formula & space group & method & remark & result & measured \\
\hline
Mn2NCl & Pna2_1, No. 33 & r²SCAN+U+rVV10 & - & maximum local magnetic moment 3.81 μ_B; net magnetization 0.00 T; energetic preference for ferromagnetism over the lowest-lying alternative ordering -196.5 meV per magnetic atom & - \\
FePb2Sb & C2/m & r²SCAN+rVV10 & the magnetic order is undecided & maximum local magnetic moment 2.84 μ_B; net magnetization 0.29 T; abs(P(EF)) 11 %; energetic preference for ferromagnetism over the lowest-lying alternative ordering 0.0 meV per magnetic atom & - \\
Cu2SiO4 & P4_2/nnm, No. 134 & r²SCAN+U & - & maximum local magnetic moment 0.69 μ_B; net magnetization 0.00 T; energetic preference for ferromagnetism over the lowest-lying alternative ordering -16 meV per magnetic atom & - \\
Co2Ni4B & P4/nbm, No. 125 & r2SCAN & the magnetic order is undecided & maximum local magnetic moment 2.07 μ_B; net magnetization 0.88 T; abs(P(EF)) 40 %; energetic preference for ferromagnetism over the lowest-lying alternative ordering 0.0 meV per magnetic atom & - \\
Ra4BaThMo2O12 & P-1, No. 2 & HSE06 & - & maximum local magnetic moment 0.46 μ_B; net magnetization 0.00 T; energetic preference for ferromagnetism over the lowest-lying alternative ordering -5 meV per magnetic atom & - \\
CoGa2O5 & R-3m, No. 166 & r²SCAN+U & - & maximum local magnetic moment 1.17 μ_B; net magnetization 0.00 T; energetic preference for ferromagnetism over the lowest-lying alternative ordering -6 meV per magnetic atom & - \\
FeSc3O6 & P-1 & r²SCAN+U & - & maximum local magnetic moment 4.00 μ_B; net magnetization 0.00 T; energetic preference for ferromagnetism over the lowest-lying alternative ordering -72 meV per magnetic atom & - \\
Ti2NbO5 & Cc & r²SCAN+U & - & maximum local magnetic moment 0.65 μ_B; net magnetization 0.09 T; energetic preference for ferromagnetism over the lowest-lying alternative ordering -4 meV per magnetic atom & - \\
Cr2GeC & R-3m, No. 166 & r2SCAN & - & maximum local magnetic moment 2.02 μ_B; net magnetization 0.00 T; abs(P(EF)) 0.00 %; energetic preference for ferromagnetism over the lowest-lying alternative ordering -30 meV per magnetic atom & - \\
LiMnO2 & I4_1/a, No. 88 & r²SCAN+U & - & maximum local magnetic moment 3.31 μ_B; net magnetization 0.00 T; energetic preference for ferromagnetism over the lowest-lying alternative ordering -24 meV per magnetic atom & LiMnO2 (Pmmn): ordered moment = 3.69 μB (for Mn, 11 K, neutron powder diffraction) \\
CuScCr4S8 & F-43m & r2SCAN & - & maximum local magnetic moment 2.80 μ_B; net magnetization 0.54 T; energetic preference for ferromagnetism over the lowest-lying alternative ordering 6 meV per magnetic atom & - \\
La6MnTe2 & P-62m, No. 189 & r2SCAN & - & maximum local magnetic moment 4.04 μ_B; net magnetization 0.01 T; abs(P(EF)) 2 %; energetic preference for ferromagnetism over the lowest-lying alternative ordering 15 meV per magnetic atom & - \\
Ta3VMn8 & P3m1, No. 156 & r2SCAN & the magnetic order is undecided & maximum local magnetic moment 2.61 μ_B; net magnetization 0.00 T; abs(P(EF)) 0.00 % & - \\
Co6B & P4/nbm, No. 125 & r2SCAN & - & maximum local magnetic moment 2.01 μ_B; net magnetization 1.69 T; abs(P(EF)) 53 %; energetic preference for ferromagnetism over the lowest-lying alternative ordering 10 meV per magnetic atom & - \\
Ni6CuGa & P4/mmm, No. 123 & r2SCAN & - & maximum local magnetic moment 0.64 μ_B; net magnetization 0.39 T; abs(P(EF)) 52 %; energetic preference for ferromagnetism over the lowest-lying alternative ordering 42 meV per magnetic atom & - \\
SrCuZnF7 & P2_1/c, No. 14 & r2SCAN & - & maximum local magnetic moment 1.19 μ_B; net magnetization 0.00 T; energetic preference for ferromagnetism over the lowest-lying alternative ordering -11 meV per magnetic atom & - \\